First-principles data

Q: What does HSE06 give for Be2SbN3 [Cmc21] (at 10 GPa)?
A: The calculated minimum direct band gap is 3.372 eV.

Q: What does PBE0 give for Li2ClI [I-42d]?
A: The calculated minimum direct band gap is 6.202 eV.

In the lab, ScVO4 (I41/amd) shows an optical gap of 3.49 eV (77 K, lowest band of the luminescence excitation spectrum).
Q: What does HSE06 give for zircon-type ScVO₄?
A: The calculated minimum direct band gap is 4.137 eV.

Task: estimate the evGW0@r2SCAN result for GaAl₂As₃ [C222₁] (fixed GaAl₂P₃ cell).
Answer: calculated minimum direct band gap 1.711 eV